Computed values

At the PBEsol level, SnHfSrBaO6 (P4/nmm) (remark: without LO-TO splitting) shows an ω_max(Γ) of 832 1/cm.
At the PBEsol level, ordered In0.5Al0.5N (P3m1) (remark: without LO-TO splitting) shows an ω_max(Γ) of 707 1/cm.
As measured, BeSe (F-43m) has a highest zone-centre phonon of 501 cm⁻¹ (film, Raman scattering). According to LDA, B8 beryllium selenide (remark: without LO-TO splitting) has an ω_max(Γ) of 518 1/cm.
According to PBEsol, ordered Ga0.5Al0.5N (R3m) (shear strain of +2.25% between the [11-20] and [1-100] directions) (remark: without LO-TO splitting) has an ω_max(Γ) of 707 1/cm.
At the GFN1-xTB (tight binding) level, HfSi5C4Ge2 (Pmm2) (remark: without LO-TO splitting) shows an ω_max(Γ) of 741 1/cm.
At the PET-OMAD-S (machine-learned potential) level, ordered Ba0.5Sr0.5TiO3 (P4mm) (+2.4% strain along [100], no Poisson relaxation) (remark: without LO-TO splitting) shows an ω_max(Γ) of 744 1/cm.
At the PBE level, C15 Pd2Sr (remark: without LO-TO splitting) shows an ω_max(Γ) of 210 1/cm.
At the SevenNet-l3i5+D3(BJ) (machine-learned potential) level, TaSbO5 (P2/m) (remark: without LO-TO splitting) shows an ω_max(Γ) of 942 1/cm.
According to SevenNet-0 (machine-learned potential), ordered In0.5Ga0.5AlO3 (R3) (remark: without LO-TO splitting) has an ω_max(Γ) of 662 1/cm.
According to EAM (force field), Zr2FeCu3 (R-3m) (remark: without LO-TO splitting) has an ω_max(Γ) of 361 1/cm.
According to PET-OMat-S (machine-learned potential), InBa (Pm-3m) (remark: without LO-TO splitting) has an ω_max(Γ) of 83 1/cm.
At the MACE-MPA-0+D3(BJ) (machine-learned potential) level, CdSc2O4 (Fd-3m) (remark: without LO-TO splitting) shows an ω_max(Γ) of 622 1/cm.